DFT results

PBE+D3 run on monticellite (CaMgSiO4) (Pnma) finished: mean atomic volume = 12.2 Å³ per atom; vs lab value: volume 12.24 Å³/atom (diffraction)
B3LYP run on body-centered cubic Ag₃O₄P finished: calculated minimum vertical gap between the valence and conduction bands = 2.24 eV
B3LYP run on orthorhombic GaLaO₃ (Pnma, #62) finished: electronic dielectric constant = 4.35
GLLB-SC run on Pb3Bi(PO4)3 (Cc), on the r2SCAN structure finished: calculated minimum vertical gap between the valence and conduction bands = 6.40 eV
MS2 run on tetragonal O₄PTb (I4₁/amd, #141) finished: heat of formation = -3.12 eV atom⁻¹; vs lab value: formation enthalpy -1969 kJ/mol (powder, 298.15 K, oxide-melt solution calorimetry)
AFQMC run on cubic CdTe, structure from r2SCAN with the rVV10 vdW correction (remark: in a supercell of 8 atoms, carried to the infinite crystal by the RPA) finished: mean atomic volume = 34.2 Å³ per atom; vs lab value: volume 34.01 Å³/atom (diffraction)
PBE run on monoclinic I₅LaO₁₆V (P2₁/c, #14) finished: heat of formation = -0.93 eV atom⁻¹
PBE+D3 run on monoclinic H₂Mg₇O₁₆Si₄ (C2, #5) finished: mean atomic volume = 9.4 Å³ per atom; vs lab value: H2Mg7O16Si4 (Pmma): volume 9.28 Å³/atom (diffraction)
HSE06, corrected for spin-orbit coupling run on CaSnO3 (Pnma) finished: heat of formation = -2.29 eV atom⁻¹
optB88-vdW run on zinc-blende SeZn finished: bulk modulus = 58 GPa; vs lab value: bulk modulus 61.8 GPa
vdW-DF-cx run on zircon-type O₄VY (remark: without LO-TO splitting) finished: top zone-centre optical mode = 894 cm⁻¹; vs lab value: highest zone-centre phonon 891 cm⁻¹ (powder, FT-Raman)
vdW-DF2 run on cubic As₂Pt (Pa-3, #205) finished: C33 = 205 GPa, C44 = 48.7 GPa, C66 = 48.7 GPa
RPBE run on α-KNO₃ (Pnma, #62) finished: unit cell dimension a = 7.090 Å, unit-cell edge length b = 5.646 Å, unit-cell parameter c = 9.503 Å; vs lab value: a = 5.41 Å (oP20, on the paper's own axes)
LDA run on orthorhombic Ba₂HgS₅ (Pnma, #62) finished: mean atomic volume = 25.6 Å³ per atom; vs lab value: volume 27.67 Å³/atom (293 K, diffraction)
LAK run on rhombohedral Cl₃Sc (R-3, #148) finished: heat of formation = -2.52 eV atom⁻¹; vs lab value: formation enthalpy -215 kcal/mol, or -2.331 eV/atom (BiI3 type, 298 K)
RPBE run on perovskite KZnF3 (Pm-3m) finished: C33 = 94.6 GPa, C44 = 30.8 GPa, C66 = 30.8 GPa; vs lab value: C44 38.1 GPa